{"formula": "orthorhombic ordered Ge0.25Si0.75", "sg": "Pmn21, No. 31", "case": "+1.5% (001) biaxial strain, out-of-plane dimension fixed", "xc": "MACE-MPA-0 (machine-learned potential)", "remark": "without LO-TO splitting", "highest Γ-point phonon frequency [cm⁻¹]": 385, "expt.": "Ge0.25Si0.75 (diamond-type random alloy, Fd-3m): highest zone-centre phonon 502 cm⁻¹ (film, 300 K, Raman scattering)"}
{"formula": "orthorhombic Si2TaV", "sg": "Pmm2, No. 25", "xc": "MACE-MPA-0 (machine-learned potential)", "remark": "doubtful: it relaxed to a cell whose proportions differ from the given one's by over 8%; without LO-TO splitting", "highest Γ-point phonon frequency [cm⁻¹]": 344}
{"formula": "rhombohedral Al5N2P3", "sg": "R3m, No. 160", "xc": "PET-MAD-S 1.6 (machine-learned potential)", "remark": "without LO-TO splitting", "highest Γ-point phonon frequency [cm⁻¹]": 726}
{"formula": "orthorhombic Ni3W4", "sg": "Fmm2, No. 42", "xc": "PET-OMat-S (machine-learned potential)", "remark": "without LO-TO splitting", "highest Γ-point phonon frequency [cm⁻¹]": 256}
{"formula": "CuPt-ordered InGaP2", "sg": "R3m", "case": "+1.5% uniaxial strain along [0001]", "xc": "GFN1-xTB (tight binding)", "remark": "without LO-TO splitting", "highest Γ-point phonon frequency [cm⁻¹]": 339, "expt.": "unstrained InGaP2 (alloy, F-43m): highest zone-centre phonon 372 cm⁻¹ (infrared transmission)"}
{"formula": "trigonal Ga2LaO6Y", "sg": "P3m1, No. 156", "xc": "MACE-MPA-0 (machine-learned potential)", "remark": "without LO-TO splitting", "highest Γ-point phonon frequency [cm⁻¹]": 561}
{"formula": "TiNb2N3", "sg": "C2/m", "xc": "SevenNet-l3i5 (machine-learned potential)", "remark": "without LO-TO splitting", "highest Γ-point phonon frequency [cm⁻¹]": 553}
{"formula": "PbSiGe2", "sg": "P3m1", "case": "on the lattice of SnSiGe2", "xc": "PET-OMat-S (machine-learned potential)", "remark": "without LO-TO splitting", "highest Γ-point phonon frequency [cm⁻¹]": 374}
{"formula": "orthorhombic Ag2CuIn", "sg": "Pmn21, No. 31", "xc": "PET-OMAD-S (machine-learned potential)", "remark": "without LO-TO splitting", "highest Γ-point phonon frequency [cm⁻¹]": 184}
{"formula": "rock-salt BaS", "sg": "Fm-3m", "xc": "r2SCAN", "remark": "without LO-TO splitting", "highest Γ-point phonon frequency [cm⁻¹]": 146, "expt.": "highest zone-centre phonon 150 cm⁻¹ (infrared reflection TO mode)"}
{"formula": "SiGe", "sg": "Pm", "xc": "PBEsol", "remark": "without LO-TO splitting", "highest Γ-point phonon frequency [cm⁻¹]": 474, "expt.": "Si0.5Ge0.5 (diamond-type random alloy, Fd-3m): highest zone-centre phonon 490 cm⁻¹ (film, 300 K, Raman scattering)"}
{"formula": "YAlO3", "sg": "R-3c", "case": "-0.5% biaxial strain in the (0001) plane", "xc": "PBEsol", "remark": "without LO-TO splitting", "highest Γ-point phonon frequency [cm⁻¹]": 773}
{"formula": "trigonal ordered Sc0.5Al0.5N", "sg": "P3m1, No. 156", "case": "at the lattice parameters of GaAlN2", "xc": "LDA", "remark": "without LO-TO splitting", "highest Γ-point phonon frequency [cm⁻¹]": 788}
{"formula": "orthorhombic CSi", "sg": "Pmma, No. 51", "xc": "LDA", "remark": "without LO-TO splitting", "highest Γ-point phonon frequency [cm⁻¹]": 1015, "expt.": "CSi (3-layer polytype, F-43m): highest zone-centre phonon 795 cm⁻¹ (Raman)"}
{"formula": "orthorhombic CGeSn2", "sg": "Pmm2, No. 25", "xc": "PBE", "remark": "without LO-TO splitting", "highest Γ-point phonon frequency [cm⁻¹]": 615}
{"formula": "hexagonal Hf3N8Sn3", "sg": "P-6, No. 174", "case": "at the lattice parameters of Ge3Sn3N8", "xc": "PET-OMAD-S (machine-learned potential)", "remark": "without LO-TO splitting", "highest Γ-point phonon frequency [cm⁻¹]": 924}
{"formula": "rhombohedral N2PbSi", "sg": "R3m, No. 160", "xc": "PET-MAD-S 1.6+D3(BJ) (machine-learned potential)", "remark": "without LO-TO splitting", "highest Γ-point phonon frequency [cm⁻¹]": 947}
{"formula": "orthorhombic AgMo", "sg": "Cmmm, No. 65", "xc": "MACE-MPA-0 (machine-learned potential)", "remark": "without LO-TO splitting", "highest Γ-point phonon frequency [cm⁻¹]": 173}
{"formula": "hexagonal ordered W0.5Mo0.5S2", "sg": "P-6m2, No. 187", "xc": "PET-OMAD-S+D3(BJ) (machine-learned potential)", "remark": "without LO-TO splitting", "highest Γ-point phonon frequency [cm⁻¹]": 468}
{"formula": "MgSiO3", "sg": "C2/m", "case": "+0.75% uniaxial strain along [010]", "xc": "rigid-ion Morse (force field)", "remark": "without LO-TO splitting", "highest Γ-point phonon frequency [cm⁻¹]": 922, "expt.": "unstrained MgSiO3 (R-3): highest zone-centre phonon 802 cm⁻¹ (powder, 293 K, Raman spectroscopy)"}
{"formula": "SnGeSi4As8", "sg": "Pm", "xc": "PET-OMAD-S (machine-learned potential)", "remark": "without LO-TO splitting", "highest Γ-point phonon frequency [cm⁻¹]": 423}
{"formula": "cubic CrCsLiO4", "sg": "F-43m, No. 216", "case": "biaxial ε_∥ = +1.5%, (111) plane", "xc": "PET-MAD-S 1.6 (machine-learned potential)", "remark": "without LO-TO splitting", "highest Γ-point phonon frequency [cm⁻¹]": 920}
{"formula": "tetragonal Br2CsIPb", "sg": "P4/mmm, No. 123", "case": "biaxial ε_∥ = -0.8%, (100) plane", "xc": "PBEsol", "remark": "without LO-TO splitting", "highest Γ-point phonon frequency [cm⁻¹]": 99}
{"formula": "Sb3Ga2PAs4", "sg": "R3m", "xc": "PET-OMat-S (machine-learned potential)", "remark": "doubtful: the cells may differ in a second way, such as a distortion that only some of them made, so their differences needn't come from the stated change; without LO-TO splitting", "highest Γ-point phonon frequency [cm⁻¹]": 256}